Simulation summary

TaFePtPd in I-4m2, -2% isotropic strain within the (001) plane by HSEsol → electronic density of states near the Fermi level (within about 0.2 eV) 0.336 states/eV per atom, spin polarization ratio near the Fermi energy -31.61 %, maximum local spin moment 2.846 μ_B, energy relative to the unstrained structure 13.73 meV atom⁻¹, average in-plane normal stress (+ tensile, − compressive) -7.853 GPa
NbMoSSe3 in P3m1 by GFN1-xTB (tight binding) (remark: doubtful: it relaxed to a cell whose proportions differ from the given one's by over 8%; without LO-TO splitting) → highest Γ-point phonon frequency 320 cm^-1
Cu2GeSe3 in Cc by DFT-LDA (remark: doubtful: the gap is so narrow that the bands may be crossed or inverted) → calculated E_gap 0.0 eV [observed: band gap 0.81 eV (300 K, optical absorption edge)]
SrCaLa2Pd4As4 in C2/m by HSE06 hybrid DFT → electronic density of states near the Fermi level (within about 0.4 eV) 0.228 states/eV per atom, formation energy referenced to the P-3m1 phases of SrLaPd2As2 and CaLaPd2As2 4.716 meV atom⁻¹
In3AlAs4 in P3m1 by DFT-LDA → volume 26 Å^3/atom
La3Rh2In3 in P-62m by r2SCAN meta-GGA → crystal density 7.817 g cm⁻³, average nearest-neighbor distance 3.034 Å, lattice constant a 7.711 Å, c 3.989 Å, mean distance d_avg of the 12 nearest atoms from the La site 3.385 Å
InBPAs in P3m1 by r2SCAN meta-GGA → crystal density 4.950 g cm⁻³, average nearest-neighbor distance 2.157 Å, lattice constant a 3.743 Å, c 6.400 Å, mean distance d_avg of the 4 nearest atoms from the B site 2.186 Å
SbTe5 in P2/m by HSE06 hybrid DFT → calculated E_gap 0.0 eV
AgAsO3 in C2/m by DFT (PBEsol) → calculated smallest direct gap 0.218 eV
Y8Si5C in I-4, +1.2% isotropic strain within the (001) plane by r2SCAN meta-GGA → min. optical phonon freq. at Γ (imag. as negative) 40.39 cm^-1
Ba4CaSe5 in R-3m, +1.12% shear strain between [0001] and [1-100] by PET-MAD-S 1.6 (machine-learned potential) → energy relative to the unstrained structure 0.447 meV atom⁻¹, stress in shear 0.367 GPa
YSc3O8 in Cm by r2SCAN meta-GGA → static εr 13
Ga2AlBN4 in P-42m by HSE06 hybrid DFT → crystal density 5.073 g cm⁻³, average nearest-neighbor distance 1.742 Å, lattice constant a 4.244 Å, c 4.239 Å, mean first-shell distance at the N site 1.640 Å
YScSe2 in R-3m by PET-MAD-S 1.6 (machine-learned potential) → ΔEf -1.9 eV/atom
PtNi2Ga in P4/mmm by r2SCAN meta-GGA → ΔEf -0.4 eV/atom
Ba3SrZn4O8 in Pm by r2SCAN meta-GGA → calculated E_gap 2.7 eV
Rb2Ag2SeTe in P-6m2 by r2SCAN meta-GGA → ΔEf -0.8 eV/atom
NaAgHgSiTe4 in I-4 by HISS → calculated E_gap 1.9 eV
Zr2As in I4/mmm, uniaxially strained by +2% along [001] by DFT (PBEsol) (remark: without LO-TO splitting) → highest Γ-point phonon frequency 282 cm^-1
C54 TiGe2 in Fddd by optB88-vdW → min. optical phonon freq. at Γ (imag. as negative) 64.62 cm^-1
LaYTa2O8 in C2 by MACE-MPA-0 (machine-learned potential) (remark: without LO-TO splitting) → highest Γ-point phonon frequency 774 cm^-1
W7Ge in Pm-3 by HSE06 hybrid DFT (remark: doubtful: it includes the strain energy of another functional's geometry) → ΔEf 0.2 eV/atom
Nb2WAu2 in I4/mmm by DFT (PBEsol) → second-order elastic constant C33 309.0 GPa, second-order elastic constant C44 83.95 GPa, Drude plasma energy ħω_p averaged over directions 3.464 eV, bare in-plane plasma frequency ωp,ab 3.161 eV, intraband plasma frequency ωp (E ∥ c) 4.001 eV, (ρλ)_avg over directions 17.84 10⁻¹⁶ Ω m²
W3Al2 in P4/mbm by optB88-vdW → electronic density of states near the Fermi level (within about 0.2 eV) 0.686 states/eV per atom
ScCuIn in P63/mmc by SCAN+rVV10 → electronic density of states near the Fermi level (within about 0.2 eV) 0.609 states/eV per atom
Au5In in R32 by DFT-LDA (remark: doubtful: it includes the strain energy of another functional's geometry) → ΔEf -0.1 eV/atom
Zr3S2Se4 in P-3m1 by HSE06+D3(BJ) → ΔEf -1.6 eV/atom
TiIrPt2 in P4/mmm by r2SCAN meta-GGA → electronic density of states near the Fermi level (within about 0.4 eV) 0.489 states/eV per atom
MgZnCd2Se4 in Cm by MACE-MPA-0 (machine-learned potential) → Debye temperature from elastic wave velocities 206.7 K
Cu3Au3As2 in Fmmm by r2SCAN meta-GGA (remark: doubtful: the cell and its end members may not have kept one structure) → formation energy referenced to the Pm-3m phases of Cu3As and Au3As -4.478 meV atom⁻¹
KLi2F3 in I4/mmm by DFT-LDA → ΔEf -3.0 eV/atom
CsWBr6 in R-3m, +4.5% biaxial strain in the (0001) plane, other dimensions held by HSE06 hybrid DFT (remark: without LO-TO splitting) → highest Γ-point phonon frequency 230 cm^-1